- As4CsMg3RbSi [P2, monoclinic]: DFT-PBEsol (remark: doubtful) mean clamped-ion dielectric constant 7.537, n_avg (long-wavelength limit, mean over directions) 2.745
- PdRuTi4 [P4/mmm, tetragonal], under biaxial strain of -2% in the (001) plane: DFT-r2SCAN (remark: doubtful: the average over energy may be far from the value at the Fermi level itself, and can even change the other way) DOS near E_F (about ±0.2 eV) 0.692 states/eV per atom
- AsBiTe [C2/m, monoclinic], under an applied pressure of 1 GPa: r²SCAN+D3(BJ) (remark: without LO-TO splitting) highest-frequency Γ mode without LO–TO splitting 225 cm-1
- BaO (barium oxide) [P63mc, hexagonal], lattice fixed to that of PbO: vdW-DF2 (remark: without LO-TO splitting) highest-frequency Γ mode without LO–TO splitting 378 cm-1 [measured: unstrained BaO (Fm-3m): highest zone-centre phonon = 146 cm⁻¹ (infrared TO mode)]
- KSrRhF6 [P312]: DFT (LDA) calculated smallest valence-to-conduction band gap at the same k-point 2.003 eV
- ordered CsPbICl1.5Br0.5 [Amm2, orthorhombic], shear strain of +3.6% between the [100] and [001] directions: DFT-r2SCAN lowest zone-center optical phonon frequency (negative if imaginary) 11.71 cm-1
- Co2AlSi [P4/mmm]: DFT-HSE06 mean atomic volume 11 Å³/atom
- ordered Ga0.25Al0.75N [R3m, rhombohedral], under an applied pressure of 8 GPa: G0W0+BSE refractive index at 589 nm including excitonic effects 2.208
- AgF6Fr2Ga [Fm-3m, cubic], under biaxial strain of +0.75% in the (111) plane: DFT-PBEsol (remark: without LO-TO splitting) highest-frequency Γ mode without LO–TO splitting 480 cm-1
- HfTa2O7 [Pa-3]: DFT-PBEsol lowest zone-center optical phonon frequency (negative if imaginary) 39.89 cm-1, mean clamped-ion dielectric constant 3.293, n_avg (long-wavelength limit, mean over directions) 1.815, optical birefringence (extraordinary minus ordinary) 0.000
- In2SSe2 [Cm, monoclinic]: DFT-PBEsol mean atomic volume 28 Å³/atom
- HfN4NbV2 [P3m1, trigonal]: DFT-r2SCAN (remark: doubtful: the average over energy may be far from the value at the Fermi level itself, and can even change the other way) DOS near E_F (about ±0.2 eV) 0.268 states/eV per atom
- Ge5Si3 [Cm], +2% biaxial strain in the (010) plane, other dimensions held: PET-OMat-S (machine-learned potential) lowest zone-center optical phonon frequency (negative if imaginary) 73.37 cm-1
- ordered GaAs0.5Sb0.5 [Cm, monoclinic]: DFT-r2SCAN mean atomic volume 26 Å³/atom
- ordered Hg0.25Zn0.75Se0.5Te0.5 [Pm, monoclinic]: DFT-HSE06 average nearest-neighbor distance at the 4-coordinate Hg site 2.709 angstrom
- AgMn4Nb6Pd [I4/mmm, tetragonal]: DFT-HSE06 calculated E_gap 0.0 eV
- c-zirconium(IV) nitride [I-43d, cubic], under biaxial strain of +1% in the (110) plane, other dimensions fixed: DD-RSH-CAM calculated smallest valence-to-conduction band gap at the same k-point 1.537 eV [measured: unstrained Zr3N4 (cubic Th3P4 type, I-43d): band gap = 1.6 eV (direct; spectroscopy combined with theory, soft X-ray spectroscopy)]
- Ag2F5OP [Imm2, orthorhombic], lattice fixed to that of Ag2AsOF5: DFT-r2SCAN mean clamped-ion dielectric constant 2.208, n_avg (long-wavelength limit, mean over directions) 1.486
- FeN4 (iron tetranitride) [P-1, triclinic]: DFT-r2SCAN maximum distance from N to its first-shell neighbors 1.487 angstrom
- BaHfP2O8 [P-3m1]: SOGGA11 lowest zone-center optical phonon frequency (negative if imaginary) -57.58 cm-1, mean clamped-ion dielectric constant 2.642, n_avg (long-wavelength limit, mean over directions) 1.625, optical birefringence (extraordinary minus ordinary) -0.027
- hexagonal CoGeMn [P63/mmc, hexagonal]: DFT-PBEsol DOS near E_F (about ±0.2 eV) 0.756 states/eV per atom, spin polarization near E_F -7.29 %, maximum atom-resolved spin moment 2.456 Bohr magnetons [measured: ordered moment = 2.4 μB (hexagonal Ni2In-type, for Mn, NMR)]
- MoWIrNi [Fmmm]: PBEsol+DMFT maximum dynamically screened moment of a d shell in the paramagnetic state 0.101 Bohr magnetons, maximum equal-time d-shell moment 1.742 Bohr magnetons, quasiparticle mass renormalization 1.185
- Mo2SiGe3 [Cm]: DFT-PBEsol heat of formation -0.3 eV per atom
- F6GaRbSn [P1, triclinic]: PET-MAD-S 1.6 (machine-learned potential) (remark: doubtful) mean atomic volume 16 Å³/atom